compound; space group; method; cell volume per atom [Å^3/atom]; experiment
cubic potassium tantalate; Pm-3m; r2SCAN meta-GGA; 12.7; volume 12.69 Å³/atom (298 K, diffraction)
Tl6PdO3; P-31m; HSE06 hybrid DFT; 22.4; -
monoclinic Cs3HoS3; C2/m; r2SCAN+rVV10; 39.3; -
monoclinic GaLiO4Zn2; Pc; r2SCAN meta-GGA; 11.2; -
trigonal Na2PbSe2; P-3m1; r2SCAN+rVV10; 26.9; -
Ti2PdSb3; P-4m2; r2SCAN meta-GGA; 20.3; -
tetragonal O6OsRe; P4/mmm; r2SCAN meta-GGA; 13.1; -
monoclinic I3IrLaY2; P21/m; r2SCAN+rVV10; 33.0; -
hexagonal K4LiO10Ta3; P63mc; r2SCAN meta-GGA; 16.0; -
cubic CuSSe; P213; r2SCAN meta-GGA; 17.7; -
tetragonal BC5La4; P4/mmm; r2SCAN meta-GGA; 17.1; -
orthorhombic CaP2Sr2; Cmc21; r2SCAN meta-GGA; 30.1; -
tetragonal Ca5Ge2Tl; I4/mcm; DFT (PBE); 29.6; -
orthorhombic Bi4MgNb2O12; Fmm2; r2SCAN meta-GGA; 14.0; -
monoclinic Bi2Se6Sn3; C2/m; r2SCAN+rVV10; 28.5; -
monoclinic B2Ba2CdO6; C2/m; r2SCAN meta-GGA; 13.7; -
tetragonal Hg3Te4Zn; I-42m; r2SCAN+rVV10; 29.1; -
monoclinic B2Ca3H9Sb; P21; DFT (PBEsol); 12.2; -
hexagonal B2LuOs3; P6/mmm; DFT (PBE); 13.3; volume 13.16 Å³/atom (diffraction)
cubic H6MgPdRa2; Fm-3m; r2SCAN meta-GGA; 14.4; -
BaRh2; Fd-3m; r2SCAN meta-GGA; 20.2; -
Pd5Hg4Sb; P4/mmm; DFT (PBEsol); 17.3; -
rhombohedral CaO6Ti2Zn; R3; r2SCAN meta-GGA; 10.9; -
tetragonal CdF4Pb; P4/mmm; r2SCAN meta-GGA; 15.0; -
hexagonal Br2IrY2; P63/mmc; vdW-DF3-opt2; 27.0; -
tetragonal Ba4O5; P4mm; DFT (PBEsol); 20.0; -
KAu4; I4/mmm; r2SCAN meta-GGA; 21.9; -
SrPdGa3; Cmcm; r2SCAN meta-GGA; 20.1; -
LiSbTe2; R-3m; r2SCAN+rVV10; 28.2; -
orthorhombic lanthanum borate; Pnma; r2SCAN meta-GGA; 12.4; volume 12.52 Å³/atom (diffraction)
triclinic B2Li3O6Sc; P1; HSE06 hybrid DFT; 9.4; B2Li3O6Sc (P21/c): volume 9.69 Å³/atom (293 K, diffraction)
TlUVO6; P21/c; r2SCAN meta-GGA; 17.0; -